Calculated properties

We ran DFT (PBEsol) on BiMoN<sub>3</sub> (Ama2) (+2% uniaxial strain along [100]) and found that its volume is 15.4 Å^3/atom.
We ran optPBE-vdW on Mg<sub>2</sub>SnTe<sub>4</sub> (I-42m) and found that its volume is 37.1 Å^3/atom.
As measured, SiS2 (I-42d) at ambient pressure has a volume of 21.34 Å³/atom (diffraction). When CdI2-type SiS2 (P-3m1) (at 4 GPa) is calculated with r2SCAN+D3(BJ), the volume is 16.6 Å^3/atom.
When Mg<sub>4</sub>Sn<sub>2</sub>S<sub>3</sub>Te<sub>3</sub> (P3m1) is calculated with PET-MAD-S 1.6 (machine-learned potential), the volume is 23.9 Å^3/atom.
We ran BEEF-vdW on beta-oxygen (R-3m) and found that its volume is 18.5 Å^3/atom.
When TiV5 (P-3m1) is calculated with OFR2, the volume is 13.7 Å^3/atom.
When Ni<sub>5</sub>B<sub>2</sub> (Cmmm) (spins ferromagnetic) is calculated with HISS (remark: doubtful: the cell isn't fully relaxed), the volume is 9.7 Å^3/atom.
We ran r2SCAN+rVV10 on TiSnPt3Se10 (P3m1) and found that its volume is 22.4 Å^3/atom.
When C18H14O2Se2 (P-1) (+0.75% biaxial strain in the (010) plane) is calculated with r2SCAN+D3(BJ), the volume is 10.8 Å^3/atom.
When Au<sub>2</sub>Cu<sub>3</sub>NiBi<sub>2</sub> (Amm2) is calculated with DFT (PBEsol), the volume is 17.1 Å^3/atom.
When In<sub>4</sub>P<sub>2</sub>BiSb (Pmm2) is calculated with AM05, the volume is 30.7 Å^3/atom.
We ran DFT (PBEsol) on Nb<sub>3</sub>CoNi<sub>2</sub>Si<sub>3</sub> (P3m1) (+1% biaxial strain in the (0001) plane) and found that its volume is 14.9 Å^3/atom.
Experimentally, unstrained AuIn2 (Fm-3m) has a volume of 22.91 Å³/atom (diffraction). We ran DFT (PBEsol) on AuIn<sub>2</sub> (Pnma) (-0.8% biaxial strain in the (100) plane) and found that its volume is 21.7 Å^3/atom.
We ran rev-vdW-DF2 on YZnPSe (R-3m) and found that its volume is 23.0 Å^3/atom.
We ran r2SCAN meta-GGA on ZrOs2Sn (Fm-3m) and found that its volume is 17.0 Å^3/atom.
When Y<sub>4</sub>AsN<sub>2</sub>Se (P2/m) is calculated with HSE06 hybrid DFT, the volume is 18.8 Å^3/atom.